Computed values

With r²SCAN, we obtain for Mn4Ni5Sb4 (R3m) a calculated band gap of 0.0 eV.
With HSE06, we obtain for Al2LiNaO4 (R-3m, No. 166) a volume of 9 Å³/atom.
With PBE, we obtain for Rh5CeCsAs2 (P4/mmm, No. 123) a net magnetic moment of 0.0 μB/atom.
Calculations on TcMoZr2 (Fm-3m, No. 225) with r2SCAN+rVV10 yield a density of 8.75 g/cm³, a cohesive energy of 6.28 eV/atom and a states at Fermi level of 1.232 per eV per atom.
Calculations on MnP-type iridium monosilicide (Pnma, No. 62) with r²SCAN yield a density of 12.95 g/cm³, an energy above competing phases of -29 meV/atom, a cohesive energy of 6.61 eV/atom and a states at Fermi level of 0.36 per eV per atom. In the lab, it shows a density of 13.1 g/cm³.
With r2SCAN+rVV10, we obtain for PtPo2 (P-3m1) a density of 12.28 g/cm³, an energy above competing phases of -55 meV/atom, a cohesive energy of 3.96 eV/atom and a states at Fermi level of 0.43 per eV per atom.
Calculations on zinc telluride (ZnTe) (F-43m, No. 216) with HSE06 yield a calculated least direct gap of 2.15 eV, a density of 5.51 g/cm³ and an energy above competing phases of -417 meV/atom. Experimentally, it has a band gap of 2.26 eV and a density of 5.636 g/cm³ (cubic, single crystal, 298 K).
Calculations on Cu/Co1/Ni3/Co1/Rh1/Zn1 at +2% strain with Quantum ESPRESSO (ultrasoft) yield a work function of 4.58 eV.
With PBEsol, we obtain for TiGeSb (Pnma, No. 62) (compare: structure) a volume in PBEsol of 18.47 Å³ per atom and a formation energy in PBEsol of -0.470 eV per atom. As measured, TiGeSb (P4/nmm) has a volume of 18.76 Å³/atom (295 K, diffraction).
Calculations on Na4CO4 (C2/c, No. 15) with r²SCAN yield a formation energy of -1.6 eV/atom.
Calculations on protonated Cd-containing AlPO4 with the ATS framework with our DFT code (PBE-D3) yield a binding of NH3 of 122 kJ/mol, a binding of H2O of 63.4 kJ/mol, a binding of PH3 of 64.3 kJ/mol and a largest sphere that passes of 5.7 Å.
Calculations on germanium monotelluride (GeTe) (Pnma, No. 62) with r2SCAN+D4 yield a formation energy of 0.0 eV/atom. When GeTe (R3m) is measured, the formation enthalpy is -0.174 eV/atom.
With r2SCAN+D4, we obtain for the TaCu3Te2Se2 (010) surface (Cmm2, No. 35) a surface energy of 0.7 J/m2.
With r²SCAN, we obtain for IrOs3Zr2 (Cmcm, No. 63) a volume of 17 Å³/atom.
Calculations on PbCuAsS3 (Pmn21) with HSE06 yield a calculated least direct gap of 1.70 eV. Experiment gives it a band gap of 1.33 eV (295 K).
Calculations on Al6ThSmLa (P-6m2, No. 187) with r²SCAN (remark: 4f levels left out) yield a calculated band gap of 0.0 eV.
With VASP (HSE06 single points, Freysoldt), we obtain for threefold vacancy in HfO2 at Δμ(O) = −1 eV a depth of the first electron of 2.10 eV, a relaxation energy of the first electron of 1.30 eV, a correlation energy U of 0.516 eV and a binding energy of 0.000 eV.
Calculations on the (001) surface plane of pararammelsbergite (nickel diarsenide) with the study of adsorption in BEEF-vdW (on RPBE's structures) yield a spread of the adsorption energy of H over BEEF-vdW's ensemble of 0.23 eV.
Calculations on CsBaAu4 (P6/mmm) with r²SCAN yield a net magnetic moment of 0.0 μB/atom.
Calculations on ZnNa2S2 (Ibam, No. 72) with r²SCAN yield a binding energy of a hydrogen-like donor of 47.73 meV, an orbital radius of a hydrogen-like donor of 15.1 Å and a static permittivity that screens a point charge of 10.2.
With r²SCAN, we obtain for zinc nitride fluoride (Zn2NF) (Pna2_1, No. 33) a net magnetic moment of 0.0 μB/atom.
With r2SCAN+rVV10, we obtain for Rb3BN2 (I4/mmm, No. 139) a volume of 22 Å³/atom.
Calculations on ZrCa2HO2 (P4/nmm, No. 129) with r2SCAN+rVV10 yield a largest atomic moment of 0.17 μB, a magnetisation of 0.00 T, a size of the spin polarisation at Fermi level of 0.0 % and a lead of parallel spins over the best other order of -30 meV per magnetic atom.
With our DFT code (PBE), we obtain for CuZn alloyed with 2% Be occupying Zn sites an antiphase boundary energy on the glide plane of 124 mJ/m², an antiphase boundary energy on the cross-slip plane of 60 mJ/m² and a change of the lattice constant by the solute of -0.285 %.